DFT results

DD-PBE0 gives magnesium indium oxide (MgIn₂O₄) (P2₁/m) a calculated bandgap of 3.7 eV. HSE06 predicts that Mg₃CuGa₂Al₃ intermetallic (P-62m) has a calculated bandgap of 0.0 eV. DD-r2SCANH predicts that Mg₃BN₃ (P4/mmm) has a calculated bandgap of 2.0 eV. WC gives tantalum phosphide (Ta₂P) (P-62m) a calculated bandgap of 0.0 eV. MS0 gives Cs2ZrI6 (Fm-3m) a calculated bandgap of 2.2 eV. In experiments on GaP (F-43m), the band gap is 2.3 eV (p-type). r2SCAN+D3(BJ) gives zinc-blende GaP (F-43m) a calculated bandgap of 1.9 eV. HSE06 predicts that K₂CaZnSTe₂ (Cm) has a calculated bandgap of 2.8 eV. LDA (VWN) predicts that RbSrBi intermetallic (P4/nmm) has a calculated bandgap of 0.5 eV. In experiments on unstrained AgMnO2 (C2/m), the band gap is 1.43 eV (powder, indirect optical transition). optB86b-vdW+SOC gives silver manganese oxide (AgMnO₂) (C2/m) (+2% biaxial strain in the (100) plane) (remark: not the ground state) a calculated bandgap of 0.0 eV. Experimentally, unstrained YSi2 (phase not stated) has a band gap of 0 eV (metallic, no gap). HISS gives yttrium silicide (YSi₂) (P6/mmm) (+3.6% uniaxial strain along [1-100]) a calculated bandgap of 0.0 eV. In experiments on In2O3 (Ia-3), the optical gap is 3.75 eV (undoped). r²SCAN gives In2O3 (Pbcn) a calculated bandgap of 1.6 eV. Experimentally, PbS0.5Se0.5 (alloy, Fm-3m) at ambient pressure has a band gap of 0.33 eV (300 K). HSE06 predicts that ordered PbS₀.₅Se₀.₅ (I4₁/amd) (at 1 GPa) has a calculated bandgap of 0.7 eV. HSE06 gives indium gallium arsenide (InGa₂As₃) (P6₃mc) (on the lattice of InGa2P3) a calculated bandgap of 1.3 eV. HSE12s gives vanadium molybdenum telluride (V₂MoTe₆) (C2/m) a calculated bandgap of 0.0 eV. HSE06 gives LiInF4 (Cmmm) (on the lattice of LiGaF4) a calculated bandgap of 7.0 eV. In the lab, unstrained TiGe2 (Fddd) shows a band gap of 0 eV (metallic, no gap). HSE06 predicts that TiSi2-type TiGe₂ (-2% biaxial strain in the (100) plane) has a calculated bandgap of 0.0 eV.